Simulation summary

Q: What does HISS give for the (110) surface of MgY5Sc4 [P4/mmm] (7.3 Å film)?
A: The calculated band gap is 0.0 eV.

Task: estimate the WC result for Hf substituting for Ta (site 1 of 2) in Ta3Nb8 [C2/m] (11.1% Hf).
Answer: density of states within about 0.4 eV of the Fermi level 1.404 states/eV per atom

Task: estimate the optPBE-vdW result for neutral iron on the rhodium site (FeRh) (site 4 of 5) in FeMoRh14 [P4/mmm, tetragonal] (32-site supercell, all Δμ = 0 relative to the elemental phases) (remark: doubtful: it includes the strain energy of another functional's geometry).
Answer: formation energy 0.1 eV

Q: What does HSE06 give for the (010) facet of Ir5Ti6W [Cmmm, orthorhombic] (film 12.9 angstroms in thickness) (remark: doubtful: it includes the strain energy of another functional's geometry)?
A: The surface energy is 2.1 J/m².

Q: What does HSE06 give for the (11-20) surface of SrSnO3 [R-3c] (8.6 Å film)?
A: The surface energy is 1.2 J/m².

Q: What does HSE06 give for FeMnSnTa [F-43m, cubic]?
A: The calculated smallest direct gap is 2.018 eV.

Q: What does PBEsol give for FeNbTa2Zr2 [C2/m, monoclinic]?
A: The volume is 18 Å³ per atom.

Q: What does HSE06 give for NbPt2SSe2Te3 [Cm, monoclinic] (remark: doubtful: it includes the strain energy of another functional's geometry)?
A: The energy of mixing from NbPt2Se3Te3 and NbPt2S3Te3 in the Cm structure is -18.82 meV/atom.

Task: estimate the r2SCAN result for Ta2W3 [P4/mmm, tetragonal].
Answer: formation energy -0.1 eV per atom

Q: What does PBEsol give for a manganese dopant on a nickel site (Mn_Ni) in GaNiRuV [I-4m2, tetragonal] (substituted fraction x = 1/8) (remark: doubtful: the reference from which the result counts may be unsound)?
A: The substitution energy is 0.2 eV.

Q: What does r2SCAN give for SeTeY2 [P4mm, tetragonal]?
A: The lattice constant a is 4.144 Å and the lattice constant c is 6.254 Å.

Q: What does MACE-MPA-0 (machine-learned potential) give for AlFeHfPt [F-43m, cubic]?
A: The lowest optical phonon at the zone centre (negative if imaginary) is 131.6 cm⁻¹.

Task: estimate the HSE06 result for the (001) surface of TaPt [Pmma] (9.9 Å film).
Answer: work function 3.9 eV

Task: estimate the r2SCAN result for N2NbY [Pnma, orthorhombic].
Answer: density of states within about 0.4 eV of the Fermi level 0.257 states/eV per atom

Task: estimate the r2SCAN result for a neutral Sn vacancy in Zr5AlSn3 [P63/mcm] (36-atom cell).
Answer: density of states within about 0.4 eV of the Fermi level 0.699 states/eV per atom

Task: estimate the HSE06 result for an iron dopant on a nickel site (FeNi) in Mg4NiO5 [C2/m, monoclinic] (substituted fraction x = 1/5) (remark: doubtful).
Answer: calculated widest gap near the Fermi level 3.308 eV

Task: estimate the evGW0@PBEsol result for an indium dopant on a gallium site (InGa) (site 2 of 2) in Al2As5Ga3 [Cm, monoclinic] (substituted fraction x = 1/9).
Answer: calculated widest gap near the Fermi level 1.635 eV and calculated gap between filled and empty levels 1.635 eV
Experiment gives Al0.40Ga0.60As (alloy, F-43m) a band gap of 1.92 eV (film, 296 K, band-edge photoluminescence peak energy, composition by AES).

Task: estimate the HSE06 result for CuZn7Zr8 [Fd-3m, cubic] (distant pair) (remark: doubtful: it includes the strain energy of another functional's geometry).
Answer: interaction energy of the pair (negative for attraction) 0.105 eV

Task: estimate the DD-RSH-CAM result for a neodymium dopant on a lanthanum site (NdLa) in rhombohedral perovskite lanthanum gallium oxide (12.5% Nd-doped) (remark: doubtful).
Answer: calculated widest gap near the Fermi level 6.841 eV
As measured, undoped LaGaO3 (Pnma) has a band gap of 4.4 eV.

Task: estimate the r2SCAN+D3(BJ)-ATM result for the (110) facet of HfNbPdTi [P4mm, tetragonal] (film 9.2 angstroms in thickness).
Answer: density of states within about 0.2 eV of the Fermi level 1.206 states/eV per atom

Task: estimate the HSE06 result for the (010) surface of Pb3CdSSe3 [Cm] (8.4 Å film).
Answer: ionization potential 5.2 eV

Task: estimate the r2SCAN result for GeLi2RaSe4 [I-42m, tetragonal].
Answer: lattice constant a 7.053 Å and lattice constant c 8.641 Å

Q: What does PBEsol give for BaNb2O8Sn [C2/m, monoclinic]?
A: The shear modulus (Hill average) is 23.60 GPa, the Young's modulus (Hill average) is 59.42 GPa, the Poisson's ratio (Hill average) is 0.259, the longitudinal speed of sound in a polycrystal is 3.980 km/s and the transverse speed of sound in a polycrystal is 2.270 km/s.

Q: What does BEEF-vdW give for a silver dopant on a nickel site (AgNi) in BaGe2NiSn [I4mm, tetragonal] (substituted fraction x = 1/5)?
A: The substitution energy is 0.3 eV.